Computed values

Formula & Symmetry & System & Theory & Remark & Result & observed \\
\hline
MgGaAlSe$_{4}$ & I$\bar{4}$ & - & DFT (PBEsol) & - & volume 25.0 Å³ per atom & - \\
SnGeSi$_{8}$C$_{10}$ & R3m & - & DFT (PBEsol) & - & volume 11.0 Å³ per atom & - \\
CdZnTe$_{2}$ & R3m & - & PBEsol+D3 & - & shear modulus (Hill average) 17.04 GPa; Young's modulus (Hill average) 46.07 GPa; elastic constant C11 77.08 GPa; elastic constant C12 39.47 GPa; elastic constant C13 37.24 GPa & - \\
rhombohedral barium titanate & - & +1% [0001] uniaxial strain & GW (G0W0 from LDA) & - & computed band gap 4.44 eV & unstrained BaTiO3 (tetragonal, P4mm): band gap = 3.2 eV \\
TaCoNiSi$_{2}$ & I$\bar{4}$m2 & fixed HfCoNiSi$_{2}$ cell & DFT-LDA & - & density of states within about 0.2 eV of the Fermi level 0.774 states/eV per atom; spin polarisation near the Fermi level -4.59 %; largest spin moment on one atom 0.347 μB & - \\
In$_{6}$PAs$_{5}$ & Pm & sheared by +4.5% between the [001] and [100] axes & DFT (r2SCAN) & - & mean distance to the nearest neighbour 2.614 Å; shortest distance from As to its first shell of neighbours 2.630 Å; longest distance from As to its first shell of neighbours 2.670 Å & - \\
SnGe$_{2}$ & P3m1 & - & DFT (PBE) & - & volume 28.0 Å³ per atom & - \\
TaCoAl & Cmmm & at 4.5 GPa & DFT (PBEsol) & - & computed band gap 0.00 eV & - \\
PZT 50/50 (Pb$_{2}$ZrTiO$_{6}$) & P4/mmm & - & PBE0 & - & computed band gap 4.06 eV & - \\
MoSi3C4 & P3m1 & - & SCAN & doubtful: the average over energy may be far from the value at the Fermi level itself, and can even change the other way & density of states within about 0.4 eV of the Fermi level 0.211 states/eV per atom & - \\
α-SnO & P4/nmm & - & rev-vdW-DF2 & - & volume 17.9 Å³ per atom & volume = 18.13 Å³/atom (296 K, diffraction) \\
Ga$_{4}$TeSe$_{2}$S & Cm & - & DFT (PBE) & - & formation energy -0.38 eV per atom & - \\
Ta$_{2}$Mo$_{2}$O$_{11}$ & R$\bar{3}$m & at 4 GPa & MACE-MPA-0+D3(BJ) (machine-learned potential) & without LO-TO splitting & highest zone-center phonon 1039 cm⁻¹ & - \\
MoSi$_{7}$C$_{8}$ & R3m & - & GFN1-xTB (tight binding) & - & density of states within about 0.4 eV of the Fermi level 0.124 states/eV per atom & - \\
tungsten dinitride (WN$_{2}$) & P6$_{3}$/mmc & +1.2% [0001] uniaxial strain & DFT (PBE) & - & lattice constant a 2.926 Å; lattice constant c 7.888 Å; density 12.03 g/cm³; mean distance to the nearest neighbour 1.648 Å; shortest distance from W to its first shell of neighbours 2.109 Å; longest distance from W to its first shell of neighbours 2.109 Å & unstrained WN2 (phase not stated): density = 7.7 g/cm³ (298 K) \\
Sr$_{3}$HfTiO$_{7}$ & I4mm & - & DFT-LDA & doubtful: it includes the strain energy of another functional's geometry & formation energy -3.58 eV per atom & - \\
zirconium monosilicide (ZrSi) & Pnma & fixed TiSi cell & DFT (r2SCAN) & - & density of states within about 0.2 eV of the Fermi level 0.200 states/eV per atom & - \\
Sc$_{3}$HfV$_{6}$Si$_{6}$ & Amm2 & - & DFT (PBE) & - & formation energy -0.62 eV per atom & - \\
PbHfO$_{2}$S & P4/mmm & at 12 GPa & DFT (PBE) & - & lattice constant a 4.041 Å; lattice constant c 4.965 Å; density 9.210 g/cm³; mean distance to the nearest neighbour 2.280 Å; shortest distance from Hf to its first shell of neighbours 2.021 Å; longest distance from Hf to its first shell of neighbours 2.021 Å & - \\
Pt$_{2}$SnSi & Pmc2$_{1}$ & - & DFT (PBEsol) & - & computed band gap 0.00 eV & - \\
SrV4O7 & C2/c & - & DFT (r2SCAN) & - & magnetic moment 0.67 μB per atom & - \\
PbGe$_{7}$ & P3m1 & - & DFT-LDA & - & volume 24.6 Å³ per atom & - \\
RuFe$_{5}$Pt$_{2}$ & Cmmm & - & DFT (PBE) & - & density of states within about 0.2 eV of the Fermi level 1.360 states/eV per atom; spin polarisation near the Fermi level -3.66 %; largest spin moment on one atom 2.698 μB & - \\
CdI2-type platinum diselenide & - & +1% (0001) biaxial strain & PBE+D3(BJ) & - & volume 19.9 Å³ per atom & unstrained PtSe2 (P-3m1): volume = 20.18 Å³/atom (diffraction) \\